Simulation summary

compound & space group & functional & volume [Å³/atom] & experimental value \\
\hline
ordered Mg$_{0.0625}$Cd$_{0.6875}$Zn$_{0.25}$Se & I$\bar{4}$2m, tetragonal & r2SCAN+rVV10 & 26.6 & - \\
Ag$_{16}$Be$_7$MnGe$_8$S$_{32}$ & I$\bar{4}$, tetragonal & r2SCANh & 20.0 & - \\
K$_2$Na$_5$ & R$\bar{3}$m, rhombohedral & DFT-r2SCAN & 48.3 & - \\
Sn$_3$GeO$_5$ & P2$_1$, monoclinic & HSEsol & 15.9 & - \\
MgTi3N4 & I4/mmm & DFT-r2SCAN & 9.5 & - \\
Ti$_8$ON & P4/mmm, tetragonal & DFT-r2SCAN & 14.2 & - \\
strontium pyroantimonate & P$\bar{1}$, triclinic & DFT-r2SCAN & 16.1 & - \\
RuW$_7$Si$_{16}$O$_{48}$ & C2, monoclinic & DFT-HSE06 & 11.3 & - \\
AgCdAlS$_3$ & Cm, monoclinic & r2SCAN+rVV10 & 22.3 & - \\
Hg15Cd16OsO16Se16 & P1 & DFT-r2SCAN & 21.5 & - \\
AgAlSeS & Cc & DFT-r2SCAN & 22.8 & - \\
AgGaTe2 & I-42d & DFT-r2SCAN & 30.7 & volume 29.51 Å³/atom (diffraction) \\
Sc2GeSe & R-3m & DFT-r2SCAN & 20.9 & - \\
La2MoO6 & I-42m & DFT-HSE06 & 16.5 & volume 14.85 Å³/atom (diffraction) \\
UGeTe$_4$ & Cmc2$_1$, orthorhombic & r2SCAN+rVV10 & 32.3 & - \\
CdAs2 & I4122 & r2SCAN+rVV10 & 24.9 & - \\